Simulation summary

LaAlSeS in Pm, No. 6, -1.6% biaxial strain in the (001) plane by HISS => lowest optical phonon at the zone centre (negative if imaginary) 127.7 cm⁻¹
Li5PTe in P4/mmm, No. 123 by MACE-MPA-0 (machine-learned potential) => lowest optical phonon at the zone centre (negative if imaginary) 67.21 cm⁻¹
cubic rhenium trioxide by r2SCAN => lowest optical phonon at the zone centre (negative if imaginary) 360.7 cm⁻¹, electron-phonon coupling constant λ 0.231, electrons' mean free path at 300 K 23.06 nm
NaAlSe2 in R3m, No. 160 by PET-OMat-S (machine-learned potential) => lowest optical phonon at the zone centre (negative if imaginary) 102.0 cm⁻¹, mean lattice thermal conductivity at 300 K 2.679 W/(m K), lattice thermal conductivity across the c axis at 300 K 3.287 W/(m K), lattice thermal conductivity along the c axis at 300 K 1.464 W/(m K), mean lattice thermal conductivity at 300 K with a single isotope of each element 2.701 W/(m K)
RuIn3 in P42/mnm, No. 136, +1.2% biaxial strain in the (110) plane by r2SCAN => lowest optical phonon at the zone centre (negative if imaginary) 46.87 cm⁻¹, mean lattice thermal conductivity at 300 K 3.589 W/(m K), lattice thermal conductivity across the c axis at 300 K 3.774 W/(m K), lattice thermal conductivity along the c axis at 300 K 3.218 W/(m K), mean lattice thermal conductivity at 300 K with a single isotope of each element 3.601 W/(m K) [lab value: unstrained RuIn3 (P42/mnm): thermal conductivity = 2 W/(m K) (polycrystal, 290 K, steady state); unstrained RuIn3 (P42/mnm): thermal conductivity = 5.5 W/(m K) (300 K, less the electrons' part, lattice part)]
WO3 in P-421m, -0.75% biaxial strain in the (001) plane by MACE-MPA-0 (machine-learned potential) => lowest optical phonon at the zone centre (negative if imaginary) -67.17 cm⁻¹
InGaYP3 in P63mc by PET-MAD-S 1.6 (machine-learned potential) => lowest optical phonon at the zone centre (negative if imaginary) -30.03 cm⁻¹
GeSi5C2 in Pmm2, +1.2% uniaxial strain along [100] by HSE06 => lowest optical phonon at the zone centre (negative if imaginary) 105.7 cm⁻¹